crystal	space group	case	theory	remark	result	observed
cubic CsPbCl3	Pm-3m	-	vdW-DF-C09	doubtful: it includes the strain energy of another functional's geometry	formation energy per atom -1.82 eV atom⁻¹	-
ZrTiO4	P-4m2	-	r²SCAN	-	volume per atom 10.6 A^3/atom	-
Mg2CdZnSe4	Pm	+2% uniaxial strain along [100], other dimensions held	PBE	-	lowest ω_opt(Γ) (< 0 if imaginary) 43.89 cm-1	-
w-BN	P6_3mc	+2% uniaxial strain along [1-100]	LDA	without LO-TO splitting	highest Γ-point phonon frequency 1123 cm-1	unstrained BN (hexagonal, AA' stacking, P63/mmc): highest zone-centre phonon = 1366 cm⁻¹ (Raman spectroscopy)
zinc-blende ZnS	F-43m	-0.5% uniaxial strain along [110]	PBE	-	strain energy 0.178 meV per atom; uniaxial stress σ (positive in tension) -0.456 GPa	-
C5Si7	P3m1	-	PBE	-	DOS within ~0.4 eV of E_F 0.178 states/eV per atom	-
InGaSb2	P3m1	-1.5% uniaxial strain along [1-100]	PBE	-	a-axis lattice constant 4.488 Å; c-axis length 7.494 Å; mass density 5.384 g cm⁻³; average nearest-neighbor distance 2.736 Å; shortest In–X distance (X in the first shell) 2.811 Å; longest In–X distance (X = first-shell neighbor) 2.871 Å	-
WMoO6	P4/n	+1% uniaxial strain along [100]	PBEsol	-	strain energy 0.376 meV per atom; uniaxial stress σ (positive in tension) 1.269 GPa	-
NiAuSn8	C222	+4.5% uniaxial strain along [001], other dimensions held	vdW-DF2	-	theoretical VBM–CBM gap 0.00 eV	-
GaMgInO4	R3m	-	PBEsol	without LO-TO splitting	highest Γ-point phonon frequency 645 cm-1	-
SnGe2SeTe2	P3m1	+1.8% shear strain between [0001] and [1-100]	PBEsol	doubtful: the gap is so narrow that the bands may be crossed or inverted	theoretical VBM–CBM gap 0.14 eV	-
MnFe	P4/mmm	-1.5% biaxial strain in the (100) plane	PBE	doubtful	volume per atom 10.3 A^3/atom	-
Fe13Sn3	Pm-3m	on the lattice of Fe13Ge3	PBEsol	-	theoretical VBM–CBM gap 0.00 eV	-
ilmenite-type MnNiO3	R-3	-2.4% biaxial strain in the (11-20) plane	PBE+U	-	net spin moment 0.20 Bohr magnetons per atom	unstrained MnNiO3 (R-3): saturation moment per atom = 0.088 μB (298 K, room temperature, not ground state)
AlIn5As6	Cm	-2% uniaxial strain along [010]	PBE+D3(BJ)	-	strain energy 2.481 meV per atom; uniaxial stress σ (positive in tension) -1.494 GPa	-
K2HgSnI6	P4/mmm	-	MACE-MPA-0 (machine-learned potential)	-	formation energy per atom -0.91 eV atom⁻¹	-
HfTiC2	Cmmm	-	PBEsol	-	DOS within ~0.2 eV of E_F 0.252 states/eV per atom; mean magnitude of the group velocity on the Fermi surface 5.885 10⁵ m/s	-
WSiC2	P3m1	-	PBEsol	-	volume per atom 11.5 A^3/atom	-
Cd3SeTe2	Cm	-	Stillinger-Weber (force field)	-	relative energy taking the Cm atomic ordering with 39% unlike-species pairs as zero -3.423 meV per atom	-
WS2	P6_3/mmc	-1.2% biaxial strain in the (0001) plane	LDA	-	theoretical VBM–CBM gap 0.82 eV	WS2 (layered van der Waals crystal, P63/mmc): band gap = 1.4 eV (300 K, ionic liquid-gated ambipolar transistor transfer curves)
MnFeCo3Ni3	R-3m	+0.8% biaxial strain in the (0001) plane	PBE	-	DOS within ~0.2 eV of E_F 1.164 states/eV per atom; spin polarization around the Fermi energy -15.22 %; maximum local spin moment 2.759 μ_B	-
K3TaO8	I-42m	-0.75% biaxial strain in the (001) plane	PBEsol	-	volume per atom 14.8 A^3/atom	-
MgPbAl4O8	F-43m	-	LDA	doubtful: it includes the strain energy of another functional's geometry	formation energy per atom -2.87 eV atom⁻¹	-
AlNbO4	P2/c	-	WC	-	lowest ω_opt(Γ) (< 0 if imaginary) 156.4 cm-1	-